Simulation summary

- tetragonal PbSrZr2O6 (No. 123), constrained to the PbSrTi2O6 lattice: PBE (remark: doubtful) hole mass (harmonic mean over directions) 1.674 m_e
- monoclinic Al7Ga2P3As6 (No. 8): PBEsol shortest distance from As to its first shell of neighbours 2.437 Å, longest distance from As to its first shell of neighbours 2.457 Å
- trigonal HfZrSnO6 (No. 156): PBE electron effective mass 0.69 m_e
- white tin (elemental tin): SevenNet-l3i5 (machine-learned potential) volume 28.4 Å³/atom [expt.: volume 27.05 Å³/atom (diffraction)]
- tetragonal ZnGeSn2P4 (No. 82): PET-MAD-S 1.6 (machine-learned potential) volume 23.3 Å³/atom
- γ-InSe (R3m): PBE+D3(BJ) volume 29.3 Å³/atom
- orthorhombic HfWTi2O8 (No. 35): PBE magnetic moment 0.16 μB/atom
- InAlAsP (Pmm2), -1% uniaxial strain along [100]: PBE longest distance from As to its first shell of neighbours 2.629 Å, mean transverse strain 0.257 %